Computed values

Crystal & Space group & Case & Theory & Remark & Result & experiment \\
\hline
ZrTeS4 & P2/m & - & LDA & doubtful & electron effective mass 0.26 electron masses & - \\
Cd2InVAs4 & I-4 & ε_biax = -0.75% in the (001) plane & r2SCAN & - & lattice constant a 5.985 Å; lattice constant c 11.71 Å; density 5.467 g/cm³; mean distance to the nearest neighbour 2.464 Å; shortest distance from Cd to its first shell of neighbours 2.654 Å; longest distance from Cd to its first shell of neighbours 2.675 Å & - \\
stishovite (SiO2) & P42/mnm & - & GW (G₀W₀@HSE06) & - & calculated smallest direct gap 8.931 eV & optical gap 8.75 eV (single crystal, 290 K, optical absorption threshold) \\
α-strontium aluminate & - & ε_biax = -1% in the (010) plane & HSE06 & - & calculated smallest direct gap 6.109 eV; median energy of the optical transitions 13.12 eV & unstrained SrAl2O4 (P21): band gap 6.5 eV \\
SbSO & I4/mmm & with the lattice vectors of BiSO & PBEsol & - & density of states within about 0.2 eV of the Fermi level 0.133 states/eV per atom & - \\
CsTmO2 & R-3m & - & OFR2 & - & volume 17.7 Å³ per atom & - \\
Tl3SeO3F3 & R3m & - & r2SCAN & - & reflectance at 589 nm 18.71 %; refractive index at 193 nm 2.270; extinction coefficient at 193 nm 0.932 & - \\
ordered CoCl0.5I2.5 & Amm2 & with the lattice vectors of V2ClI5 & r2SCAN+rVV10 & - & calculated band gap 0.76 eV & - \\
rock-salt GeS & Fm-3m & at 2 GPa & r2SCAN+rVV10 & - & shear modulus (Hill average) 57.25 GPa; Young's modulus (Hill average) 140.2 GPa; elastic constant C11 223.7 GPa; elastic constant C44 37.46 GPa & - \\
Zr2Ta3Cr & R-3m & +2.4% [1-100] uniaxial strain, lateral dimensions fixed & PBEsol & - & reflectance at 589 nm 62.17 %; refractive index at 589 nm 3.987; extinction coefficient at 589 nm 4.158; refractive index at 193 nm 1.300; extinction coefficient at 193 nm 2.671 & - \\
chalcopyrite-type zinc silicon phosphide & - & ε_biax = -1.6% in the (001) plane & mBJ & - & hole mass (harmonic mean over directions) 0.362 m_e & unstrained ZnSiP2 (I-42d): hole mass 0.4 m_e (300 K, Hall effect) \\
Ti3Ta2NbGe4 & Amm2 & ε_biax = +2% in the (001) plane & PBEsol & - & density of states within about 0.2 eV of the Fermi level 0.371 states/eV per atom; energy relative to the unstrained cell 11.27 meV/atom; mean in-plane stress, positive in tension 5.845 GPa & - \\